Computed values

chromium gallium carbide [No. 194] was studied in MS2, where its B_0 equals 150 GPa. As measured, it has a bulk modulus of 188 GPa (powder, synchrotron XRD in a diamond anvil cell to 50 GPa).
α-lanthanum was studied in BLYP, where its B_0 equals 25 GPa. In experiments on it, the bulk modulus is 28 GPa (293 K, adiabatic).
Within LAK, B1 barium sulfide is found to have a B_0 of 46 GPa. Measurements on BaS (Fm-3m) find a bulk modulus of 55.6 GPa.
Within AM05, PrRu4P12 [No. 204] is found to have a B_0 of 181 GPa. In the lab, PrRu4P12 (Im-3) shows a bulk modulus of 207 GPa (give or take 12, at room temperature, by x-ray diffraction under pressure, on a powder).
Within vdW-DF-cx, cubic urania is found to have a B_0 of 218 GPa. Experiment gives it a bulk modulus of 209 GPa (uraninite, 298 K, adiabatic).
karrooite (MgTi2O5) [Cmcm] was studied in AM05, where its B_0 equals 168 GPa. Measurements on it find a bulk modulus of 158 GPa (karrooite, pseudobrookite type, disordered cations, isothermal, K' fixed at 4, high-pressure X-ray diffraction).
molybdenum borocarbide [No. 63] was studied in revPBE, where its B_0 equals 309 GPa.
rock-salt yttrium monosulfide [No. 225] was studied in SCAN, where its B_0 equals 101 GPa. Experiment gives it a bulk modulus of 93 GPa (powder, high-pressure energy-dispersive XRD).
Within PBE, Reuss's bound, as under hydrostatic pressure, LaPO4 [P21/c] is found to have a B_0 of 98 GPa. In the lab, LaPO4 (P21/c) shows a bulk modulus of 99 GPa (monazite).
Within rVV10, cesium silver bismuth bromide double perovskite is found to have a B_0 of 26 GPa. Experiment gives it a bulk modulus of 27.3 GPa.
hexagonal gallium(II) sulfide was studied in BEEF-vdW, where its B_0 equals 26 GPa. Experimentally, GaS (P63/mmc) has a bulk modulus of 37 GPa.
Within RPBE, GdAl2 [No. 227] is found to have a B_0 of 72 GPa. When it is measured, the bulk modulus is 78 GPa.
Within BEEF-vdW, aragonite-type strontium carbonate is found to have a B_0 of 53 GPa. As measured, it has a bulk modulus of 62 GPa (powder, high-pressure X-ray diffraction).
Within r2SCAN+rVV10, Li [Im-3m] is found to have a B_0 of 13 GPa. When it is measured, the bulk modulus is 11.1 GPa (polycrystal, 295 K, ultrasonic pulse-echo).
cubic trivanadium silicide was studied in PBE+D3, where its B_0 equals 214 GPa. As measured, V3Si (Pm-3n) has a bulk modulus of 176 GPa (300 K).
geikielite (magnesium titanate) [No. 148] was studied in SCAN, where its B_0 equals 183 GPa. In experiments on it, the bulk modulus is 161 GPa (single crystal, high-pressure single-crystal X-ray diffraction).
Within HSEsol, eta′-Cu6Sn5 is found to have a B_0 of 96 GPa. Measurements on it find a bulk modulus of 84.4 GPa (ultrasonic pulse-echo).
Pb4FeSb6S14 [No. 14] was studied in r2SCAN0, where its B_0 equals 27 GPa.
Within r2SCAN0, xenotime thulium phosphate is found to have a B_0 of 171 GPa. Experimentally, TmPO4 (I41/amd) has a bulk modulus of 144 GPa (zircon, 300 K, high-pressure XRD).
Within GGA-PBEsol, srebrodolskite (dicalcium ferrite) is found to have a B_0 of 130 GPa.
Within vdW-DF3-opt2, cubic cesium lead chloride is found to have a B_0 of 25 GPa. Measurements on it find a bulk modulus of 20.5 GPa (cubic perovskite, single crystal, 323 K, adiabatic, Hill average from single-crystal elastic constants, ultrasonic pulse).
Within RPBE, naquite (iron monosilicide) is found to have a B_0 of 207 GPa. Measurements on it find a bulk modulus of 184.7 GPa (B20, powder, 300 K, X-ray diffraction in diamond anvil cell).
Within BLYP, benitoite (BaTiSi3O9) is found to have a B_0 of 103 GPa. In experiments on it, the bulk modulus is 117.9 GPa (benitoite, low-pressure hexagonal, single crystal, single-crystal X-ray diffraction compression).
Within HSEsol, iron oxychloride [No. 59] is found to have a B_0 of 26 GPa. As measured, it has a bulk modulus of 45 GPa (FeOCl type, 6 K, XRD equation of state).